Calculated properties

ordered Ge₁.₅Si₁.₅N₄ [R3], -0.5% axial strain in the [0001] direction / LDA / theoretical E_g: 2.93 eV
anatase-type ZrO₂, (110) in-plane biaxial strain of -3% / r2SCAN / theoretical E_g: 4.33 eV; vs lab value: unstrained ZrO2 (phase not stated): band gap 5.8 eV (indirect)
InZn₂LiSe₄ [I4̄2m], under 0.5 GPa pressure / r2SCAN / theoretical E_g: 1.99 eV
AgFeO2 [Cmcm], +3% uniaxial strain along [100] / vdW-DF-C09 / theoretical E_g: 0.00 eV; vs lab value: unstrained AgFeO2 (3-layer polytype, R-3m): optical gap 1.82 eV (powder, diffuse reflectance)
ReSeTe [P6̄m2] / PBE+D3(BJ) / theoretical E_g: 0.00 eV
ordered Zr₁.₅Ti₁.₅CN₂ [Cm], +3% uniaxial deformation along [010], cell otherwise fixed / r2SCAN / theoretical E_g: 0.00 eV
TaLaO₄ [P4̄m2] / HSE06@PBE / theoretical E_g: 3.91 eV
Na3As [P63/mmc] / HSE06 / theoretical E_g: 0.67 eV